Simulation summary

face-centered cubic Sr by WC -> volume 47.4 Å³ per atom [experiment: volume 56.32 Å³/atom (diffraction)]
VTaC2 in P-6m2, No. 187 by MACE-MPA-0 (machine-learned potential) -> volume 12.1 Å³ per atom
Cd2STe in P-4m2, No. 115, biaxially strained by +1.5% in the (001) plane by Stillinger-Weber (force field) -> volume 29.6 Å³ per atom
CsCl-type ScAg, under uniaxial strain of +1% in the [001] direction by PET-OMAD-S (machine-learned potential) -> volume 19.3 Å³ per atom [experiment: unstrained ScAg (Pm-3m): volume 19.86 Å³/atom (diffraction)]
ScNi2Si2 in Fmmm by DFT (LDA) -> volume 13.2 Å³ per atom
W2GeSi3 in P4mm, No. 99 by DFT (r2SCAN) -> volume 13.8 Å³ per atom
Pb2STe in R-3m by DFT (PBE) -> volume 31.4 Å³ per atom
CdZnS2 in P-4m2 by DFT (LDA) -> volume 21.4 Å³ per atom
AlN, biaxially strained by -1.2% in the (0001) plane by PET-OMAD-S (machine-learned potential) -> volume 10.3 Å³ per atom [experiment: unstrained AlN (P63mc): volume 10.43 Å³/atom (diffraction)]
rock-salt BaO in Fm-3m, at 6 GPa by DFT (LDA) -> volume 19.1 Å³ per atom
KZnSb in P-6m2, No. 187 by AM05 -> volume 31.0 Å³ per atom [experiment: KZnSb (P63/mmc): volume 31.24 Å³/atom (diffraction)]
zinc blende BeTe by PET-OMat-S (machine-learned potential) -> volume 22.7 Å³ per atom
SiC in P-6m2 by rev-vdW-DF2 -> volume 13.8 Å³ per atom [experiment: SiC (51-layer polytype, R3m): volume 10.34 Å³/atom (diffraction)]
hcp Sn in P6_3/mmc, No. 194 by GFN1-xTB (tight binding) -> volume 20.1 Å³ per atom [experiment: Sn (I41/amd): volume 27.05 Å³/atom (diffraction)]
ScAlN2 in P4/nmm, No. 129, biaxially strained by +1.6% in the (001) plane by DFT (r2SCAN) -> volume 10.2 Å³ per atom
TaWN2 in P-6m2, No. 187 by DFT (r2SCAN) -> volume 10.5 Å³ per atom